Computed values

| formula | symmetry | system | experiment | functional | remark | result |
|---|---|---|---|---|---|---|
| Pt7Cu | Fm-3m | - | a = 7.789 Å (diffraction), density = 19.958 g/cm³ (kitagohaite, Ca7Ge type, calculated from X-ray cell) | PBE | - | length of lattice vector a 7.857 Å; ρ<sub>calc</sub> 19.57 g cm⁻³; mean nearest-neighbour (NN) spacing 2.778 Å |
| ZrVAl6 | P4/mmm | +0.75% shear strain between [110] and [001] | - | PBEsol | - | average DOS within approximately ±0.2 eV of the Fermi level 0.633 states/eV per atom; spin polarisation of the electronic states near the Fermi level 31.52 %; largest local magnetic moment (spin contribution) 1.300 Bohr magnetons; strain energy per atom 0.243 meV atom⁻¹; shear stress component 0.653 GPa |
| Pt<sub>2</sub>CoRh | No. 12 | +2% uniaxial strain along [001], other dimensions held | - | SevenNet-l3i5 (machine-learned potential) | - | strain energy per atom 6.737 meV atom⁻¹; uniaxial stress (tension positive) 7.210 GPa |
| ReSSe | No. 160 | - | - | LDA | - | average DOS within approximately ±0.2 eV of the Fermi level 0.650 states/eV per atom; average Fermi velocity 3.679 10⁵ m/s |
| alpha-cristobalite SiO2 | P41212 | - | SiO2 (phase not stated): band gap = 9.0 eV (300 K) | PBE0@PBE | - | computed band-gap energy 8.20 eV |
| Al<sub>2</sub>Y<sub>3</sub>InN<sub>6</sub> | No. 156 | - | - | PBEsol | - | computed min. direct gap 1.324 eV |
| In2GaAs3 | P63mc | +1% biaxial strain in the (0001) plane | - | PBEsol+D3(BJ) | - | strain energy per atom 1.883 meV atom⁻¹; mean in-plane stress σ<sub>∥</sub> (positive = tensile) 1.304 GPa |
| cubic MoSrO<sub>3</sub> | - | - | - | r2SCAN | - | average DOS within approximately ±0.2 eV of the Fermi level 0.346 states/eV per atom |
| AgInSeS | I212121 | - | - | LDA | - | formation energy from the elements -0.44 eV/atom |
| MoSeTe | No. 160 | -1% biaxial strain in the (0001) plane | - | PBE+D3(BJ) | - | strain energy per atom 2.718 meV atom⁻¹; mean in-plane stress σ<sub>∥</sub> (positive = tensile) -1.883 GPa |
| TiHfPb<sub>2</sub>O<sub>6</sub> | No. 160 | - | - | SevenNet-0 (machine-learned potential) | - | structural energy difference relative to the P4/mmm form -28.12 meV atom⁻¹ |
| ordered CdS<sub>0.5</sub>Se<sub>0.5</sub> | No. 115 | - | - | LAK | without LO-TO splitting | highest optical phonon frequency at Γ 245 cm⁻¹ |